First-principles data

[DFT-PBEsol] AlBBaF2O3 (space group P-62c, No. 190), uniaxial [0001] strain of -0.75%: electron effective mass = 0.45 m0
[SevenNet-0 (machine-learned potential)] ordered Sc0.5In0.5N (space group R-3m, No. 166): single-crystal elastic constant C44 = 71.33 GPa
[DFT-PBEsol] CoGeLi2O4 (space group P2/m, No. 10): mean atomic volume = 8.8 Å³/atom
[DFT-PBEsol] MoTi (space group Pm-3m, No. 221), with the lattice vectors of WMo (remark: without LO-TO splitting): highest Γ-point phonon frequency = 244 1/cm
[HSE06@PBE] Al2LaO6Y (space group R32, No. 155), biaxial ε_∥ = +0.5%, (0001) plane: calculated E_g^dir = 6.735 eV
[PBEsol+D3] ordered In0.75Ga0.25Te (space group P3m1, No. 156): mean atomic volume = 33.0 Å³/atom
[DFT-PBEsol] Na4Au3 (space group Cmmm), -0.5% biaxial strain in the (001) plane: mean atomic volume = 19.9 Å³/atom
[DFT-r2SCAN] ordered Zr0.5Ti0.5Ni (space group Pm, No. 6) (remark: doubtful: it includes the strain energy of another functional's geometry): formation energy per atom = -0.39 eV atom⁻¹
[DFT-PBEsol] ordered Sn0.25Si0.75C (space group P3m1, No. 156), biaxial ε_∥ = +1.5%, (0001) plane (remark: without LO-TO splitting): highest Γ-point phonon frequency = 879 1/cm
[DFT-PBEsol] HfTiGe2 (space group Pmma), -3.6% uniaxial strain along [001], other dimensions held (remark: doubtful): E_strain = 10.37 meV/atom
[MACE-MPA-0 (machine-learned potential)] Co2FeNi (space group P4/mmm, No. 123): mean atomic volume = 11.3 Å³/atom
[DFT-PBEsol] N7Ti4V3 (space group C2/m, No. 12), uniaxial [100] strain of -1%: mean atomic volume = 8.9 Å³/atom
[PET-MAD-S 1.6 (machine-learned potential)] ilmenite-type zinc metasilicate (space group R-3, No. 148): mean atomic volume = 8.9 Å³/atom [measured: ZnSiO3 (C2/c): volume = 11.05 Å³/atom (diffraction)]
[rev-vdW-DF2] Sn2ZnO3 (space group P4mm): m_h* (harmonic average over directions) = 0.852 m0
[WC] In5Sn (space group R32, No. 155): N(E) within ~0.2 eV of E_F = 0.475 states/eV per atom
[PBE+rVV10L] Cd5O6Zn (space group P-6m2, No. 187) (remark: doubtful): N(E) within ~0.4 eV of E_F = 0.046 states/eV per atom
[PET-OMAD-S (machine-learned potential)] antimony selenide, 2D slab: lowest optical-branch frequency at the BZ center (negative for an imaginary mode) = 48.84 1/cm
[DFT-r2SCAN] HgMgO3Sn (space group Pmm2, No. 25), 12 GPa: mean atomic volume = 12.5 Å³/atom
[PBE+U] CoGa4Gd (space group Cmcm, No. 63): cell parameter a = 4.138 Å, b = 15.64 Å, lattice constant c = 6.482 Å
[DFT-HSE06] AlBNSb (space group P3m1): calculated VBM–CBM gap = 0.00 eV
[PW91] Fe2Co3Pd3 (space group R-3m): magnetic moment per atom = 1.51 Bohr magnetons per atom
[DFT-PBEsol] ordered Mg0.25Hg0.25Zn0.5Te (space group P-4m2, No. 115), uniaxial [100] strain of -1.5%: m_h* (harmonic average over directions) = 0.156 m0
[GW (G0W0@PBE)] fluorite-type barium fluoride: calculated VBM–CBM gap = 9.68 eV [measured: band gap = 10.6 eV (probably a direct gap, at 298 K, by two-photon absorption)]
[DFT-r2SCAN] RuTeTi (space group F-43m, No. 216): m_h* (harmonic average over directions) = 0.564 m0, VRH shear modulus G = 59.48 GPa, Young's modulus (Voigt–Reuss–Hill average) = 158.6 GPa, single-crystal elastic constant C11 = 240.1 GPa, single-crystal elastic constant C12 = 117.1 GPa